orthorhombic sodium lithium telluride NaLiTe (space group Pnma) / LDA / calculated E_g: 2.44 eV
GaAl3N4 (space group R3m), +2% biaxial strain in the (0001) plane, other dimensions held / GW (G0W0@PBE) / calculated E_g: 4.11 eV; vs expt.: Al0.75Ga0.25N (alloy, wurtzite, P63mc): band gap 5.25 eV (film, 300 K, deep-UV photoluminescence)
hexagonal Ru-Ni compound Ru5Ni (space group P-6m2), uniaxially strained by +2.4% along [1-100] / HSE06 / calculated E_g: 0.00 eV
tetragonal Ru-Pt-Au-Al compound RuPt2AuAl2 (space group P-4m2) / r2SCAN+SOC / calculated E_g: 0.00 eV
orthorhombic Mg-In compound MgIn3 (space group Fmmm) / r2SCAN+SOC / calculated E_g: 0.00 eV
rhombohedral Ge3C4 (space group R3m) / PBEsol / calculated E_g: 0.00 eV
Ag2SiS3 (space group Cc) / PBEsol / calculated E_g: 1.25 eV
orthorhombic strontium bismuth silver selenide SrBiAgSe3 (space group Cmcm) / rVV10 / calculated E_g: 1.21 eV
rhombohedral Hf-V-Mn compound Hf2V3Mn (space group R-3m) / HSE06 / calculated E_g: 0.00 eV
rhombohedral In4AlP4Sb (space group R3m) / LAK / calculated E_g: 1.01 eV
K3BrCl2F6 (space group C2/m) / HSE06 / calculated E_g: 4.91 eV
orthorhombic Ta-Pt compound TaPt2 (space group Cmcm), uniaxially strained by +0.75% along [100] / OFR2 / calculated E_g: 0.00 eV
rhombohedral Pb2GeSi7 (space group R3m), keeping the Sn2GeSi7 lattice / r2SCAN / calculated E_g: 0.00 eV
rhombohedral Mn-Co-Sn compound MnCo2Sn4 (space group R-3m) / PBEsol / calculated E_g: 0.00 eV
orthorhombic barium sulfide BaS2 (space group Immm), (010) biaxial strain, ε = +2.4% / DD-PBE0 / calculated E_g: 2.54 eV; vs expt.: BaS2 (C2/c): band gap 2.7 eV (film, 295 K, optical transmission)
rhombohedral Al3B2As5 (space group R3m), keeping the Al3B2P5 lattice / PBE0+SOC / calculated E_g: 1.69 eV